compound; symmetry; system; observed; functional; remark; volume [Å³/atom]
SnSiO4; P2; 6 GPa; -; rigid-ion Morse (force field); -; 11.1
MoTeC2Se2; P2/m; -; -; SevenNet-0 (machine-learned potential); doubtful: it relaxed to a cell whose proportions differ from the given one's by over 8%; 21.4
Ga4SbAs2P; P-42m; -; -; GFN1-xTB (tight binding); -; 24.8
rutile (TiO2); -; -; volume 10.39 Å³/atom (300 K, diffraction); GFN1-xTB (tight binding); -; 9.3
ZrSi5Ge6; Cm; -; -; SevenNet-l3i5 (machine-learned potential); -; 21.6
GaAlN2; P3m1; uniaxial strain ε = -1% along [0001]; -; LDA; -; 10.6
rock-salt GeSe; Fm-3m; -; GeSe (Pnma): volume 22.57 Å³/atom (diffraction); PBEsol+SOC; -; 21.6
Ta2WCo9; R3m; uniaxial strain ε = +1.5% along [0001]; -; vdW-DF-cx; -; 11.6
VO2; Pnma; -; VO2 (P21/c): volume 9.84 Å³/atom (diffraction); GGA-PBEsol; -; 15.6
2H-SnS2; P-3m1; (0001)-plane biaxial strain: -1%; -; MACE-MPA-0+D3(BJ) (machine-learned potential); -; 21.9
In3GaTeSe3; P3m1; uniaxial strain ε = +1% along [11-20]; -; MACE-MPA-0+D3(BJ) (machine-learned potential); -; 30.1
La2FeTiO6; P4/mmm; 1.5 GPa; -; GGA-PBE; -; 12.1